{"formula": "B2 VRu", "sg": "Pm-3m", "case": "+1.5% uniaxial strain along [111]", "experiment": "unstrained VRu (Pm-3m): volume 13.37 Å³/atom (diffraction)", "xc": "optB88-vdW", "volume [Å³/atom]": 13.7}
{"formula": "Al2PSb", "sg": "R3m", "case": "at 4 GPa", "xc": "r²SCAN", "volume [Å³/atom]": 23.5}
{"formula": "MgZn3Se2Te2", "sg": "P3m1", "case": "-3.6% biaxial strain in the (0001) plane", "xc": "SevenNet-0 (machine-learned potential)", "volume [Å³/atom]": 26.4}
{"formula": "Ba₆SrCa₂Zn₃", "sg": "Cmm2", "case": "under biaxial strain of -1.5% in the (001) plane", "xc": "HSE06", "volume [Å³/atom]": 45.0}
{"formula": "RuCuAl", "sg": "P3̄m1", "xc": "r²SCAN+SOC", "volume [Å³/atom]": 12.8}
{"formula": "Ga₃NAs₂", "sg": "P3m1", "case": "under biaxial strain of +2.4% in the (101̄0) plane", "xc": "PBEsol", "volume [Å³/atom]": 19.3}
{"formula": "Ni5SiAs", "sg": "P4/mmm", "case": "-0.5% uniaxial strain along [001]", "xc": "HSE03", "volume [Å³/atom]": 11.5}
{"formula": "Ba₂AsCl", "sg": "R3̄m", "xc": "PET-OMAD-S (machine-learned potential)", "volume [Å³/atom]": 35.4}
{"formula": "Al3GaS4Te2", "sg": "Cm", "xc": "LDA", "volume [Å³/atom]": 24.1}
{"formula": "TaGe₂", "sg": "P6₂22", "case": "under an applied pressure of 15 GPa", "experiment": "TaGe2 (P6222) at ambient pressure: volume 15.79 Å³/atom (diffraction)", "xc": "r²SCAN+SOC", "volume [Å³/atom]": 14.8}
{"formula": "Ti₃V₂WRh₃Ga₃", "sg": "Imm2", "xc": "HSE06", "volume [Å³/atom]": 14.6}
{"formula": "SrIrZn₂", "sg": "R3m", "case": "under biaxial strain of -3% in the (0001) plane", "xc": "r²SCAN", "volume [Å³/atom]": 21.2}
{"formula": "hexagonal close-packed Os", "experiment": "volume 13.98 Å³/atom (diffraction)", "xc": "PET-OMAD-S (machine-learned potential)", "volume [Å³/atom]": 13.9}
{"formula": "CoPS", "sg": "Pmn21", "case": "+1% uniaxial strain along [100]", "xc": "PBEsol", "volume [Å³/atom]": 13.1}
{"formula": "YSc2GaN4", "sg": "Pmmm", "xc": "PBEsol", "volume [Å³/atom]": 11.6}
{"formula": "AgMgAlTe₃", "sg": "Cm", "xc": "SevenNet-l3i5 (machine-learned potential)", "volume [Å³/atom]": 32.6}
{"formula": "In2AuBi3", "sg": "Cm", "xc": "PET-OMAD-S (machine-learned potential)", "volume [Å³/atom]": 27.6}
{"formula": "Pb2O3", "sg": "P21/c", "experiment": "volume 15.28 Å³/atom (diffraction)", "xc": "r²SCAN", "volume [Å³/atom]": 15.6}
{"formula": "Mg2V2O7", "sg": "C2/m", "experiment": "Mg2V2O7 (P-1): volume 12.13 Å³/atom (diffraction)", "xc": "PET-MAD-S 1.6 (machine-learned potential)", "volume [Å³/atom]": 12.1}
{"formula": "In₄AlN₅", "sg": "R3m", "xc": "r²SCAN", "volume [Å³/atom]": 14.5}
{"formula": "RbScSe₂", "sg": "R3̄m", "xc": "PET-MAD-S 1.6 (machine-learned potential)", "volume [Å³/atom]": 27.6}
{"formula": "LiHfPdAl", "sg": "F4̄3m", "xc": "PBEsol", "volume [Å³/atom]": 15.4}
{"formula": "WAg2Cu", "sg": "Pmmm", "xc": "PBEsol", "volume [Å³/atom]": 15.1}
{"formula": "La₂RuPtSi₆", "sg": "Amm2", "xc": "LDA", "volume [Å³/atom]": 17.6}
{"formula": "GeSi2", "sg": "C2/m", "xc": "PBEsol", "volume [Å³/atom]": 20.8}
{"formula": "Ba₂CuAu", "sg": "P6₃/mmc", "xc": "r²SCAN+SOC", "volume [Å³/atom]": 38.2}
{"formula": "HgZnSe₂", "sg": "R3m", "xc": "HSE06", "volume [Å³/atom]": 26.2}
{"formula": "Ta₂ZrCN₂", "sg": "Pm", "xc": "HISS", "volume [Å³/atom]": 12.1}
{"formula": "MgLa₂Al", "sg": "Fm3̄m", "xc": "WC", "volume [Å³/atom]": 27.9}
{"formula": "chalcopyrite CuGaSe₂", "case": "under biaxial strain of -0.5% in the (100) plane", "experiment": "unstrained CuGaSe2 (I-42d): volume 21.76 Å³/atom (293 K, diffraction)", "xc": "r²SCAN", "volume [Å³/atom]": 21.7}
{"formula": "LaAgSSe", "sg": "R3̄m", "xc": "MACE-MPA-0 (machine-learned potential)", "volume [Å³/atom]": 25.6}
{"formula": "In₂Ga₂PSb₃", "sg": "P3m1", "xc": "PET-MAD-S 1.6 (machine-learned potential)", "volume [Å³/atom]": 29.5}